Ni2PtSc3 (space group P4/mmm, No. 123) was studied in rev-vdW-DF2, where its energy of formation equals -0.77 eV per atom.
K3ClBr2 (space group P-3m1, No. 164) was studied in LDA, where its energy of formation equals -2.19 eV per atom.
Al3Mo (space group P63/mmc, No. 194) was studied in PBEsol, where its energy of formation equals -0.14 eV per atom.
LiInSe2 (space group P-4m2) was studied in r2SCAN, where its energy of formation equals -1.05 eV per atom.
Within HSE06, CuLaBaS2Te (space group Cmcm, No. 63) is found to have an energy of formation of -1.79 eV per atom.
Si2CGe (space group R3m, No. 160) was studied in PBEsol+D3(BJ) (remark: doubtful: it includes the strain energy of another functional's geometry), where its energy of formation equals 0.29 eV per atom.
Sr2Na2NiO2Se2 (space group I4/mmm) was studied in r2SCAN (remark: doubtful), where its energy of formation equals -1.77 eV per atom.
WRe2V3P6 (space group P-31m, No. 162) was studied in SOGGA, where its energy of formation equals -0.68 eV per atom.
Within AM05, PdNbS2 (space group P-6m2, No. 187) is found to have an energy of formation of -0.84 eV per atom.
half-Heusler IrZrSb was studied in r2SCAN, where its energy of formation equals -1.11 eV per atom.
SnCrCd (space group P4/nmm, No. 129) was studied in HSE06 (remark: doubtful: it includes the strain energy of another functional's geometry), where its energy of formation equals 0.03 eV per atom.
BiSbSeTe2 (space group P2/m, No. 10) was studied in vdW-DF3-opt1, where its energy of formation equals -0.24 eV per atom.
Within r2SCAN, TaGeSi (space group P4/mmm, No. 123) is found to have an energy of formation of -0.24 eV per atom.
Al2Ga3As4Sb (space group Cm, No. 8) was studied in PET-MAD-S 1.6 (machine-learned potential), where its energy of formation equals -0.44 eV per atom.
TiHfGaAl (space group Pmmm) was studied in rMS-RPBEl, where its energy of formation equals -0.43 eV per atom.
InPdAu (space group C2/m, No. 12) was studied in r2SCAN, where its energy of formation equals -0.38 eV per atom.
Ga7P4As3 (space group R3m) was studied in PBEsol, where its energy of formation equals -0.36 eV per atom.
Within PET-MAD-S 1.6 (machine-learned potential), Mo4TaNb (space group Cmmm, No. 65) is found to have an energy of formation of -0.12 eV per atom.
Within HSE06, ZnCu2SiO4 (space group I-4, No. 82) is found to have an energy of formation of -1.57 eV per atom.
Mg4BaGeSi2 (space group P4/mmm, No. 123) was studied in r2SCAN, where its energy of formation equals -0.40 eV per atom.
Within PBEsol, Ga2Zn (space group Fm-3m, No. 225) is found to have an energy of formation of 0.03 eV per atom.
CuRhCa2N (space group P4/mmm, No. 123) was studied in r2SCAN, where its energy of formation equals -0.49 eV per atom.
Within vdW-DF-cx, Al4MgSr (space group P6/mmm, No. 191) is found to have an energy of formation of -0.19 eV per atom.
thortveitite-type Sc2Ge2O7 (space group C2/m, No. 12) was studied in LAK (remark: doubtful: it includes the strain energy of another functional's geometry), where its energy of formation equals -2.81 eV per atom.
SrPdBr6 (space group R-3) was studied in PBEsol, where its energy of formation equals -1.04 eV per atom.
HgMnCl2 (space group C2/m, No. 12) was studied in HSE06, where its energy of formation equals -1.19 eV per atom.
Y2La4O9 (space group P3m1, No. 156) was studied in PBEsol, where its energy of formation equals -3.49 eV per atom.
BaAsSi (space group P-6m2, No. 187) was studied in PET-OMat-S (machine-learned potential), where its energy of formation equals -0.51 eV per atom.
GaAlTi10 (space group C2/m, No. 12) was studied in r2SCAN+SOC (remark: doubtful: it includes the strain energy of another functional's geometry), where its energy of formation equals -0.19 eV per atom.
Within MACE-MPA-0 (machine-learned potential), Al4GaSb5 (space group I-4, No. 82) is found to have an energy of formation of -0.17 eV per atom.
Within MACE-MPA-0 (machine-learned potential), Ni2In3 (space group P-3m1) is found to have an energy of formation of -0.17 eV per atom. In experiments on Ni2In3 (P-3m1), the formation enthalpy is -104 kJ/mol, or -0.215 eV per atom (at 298 K).
Within LAK, Ni8MoCr (space group P4/m, No. 83) (remark: doubtful: it includes the strain energy of another functional's geometry) is found to have an energy of formation of 0.19 eV per atom.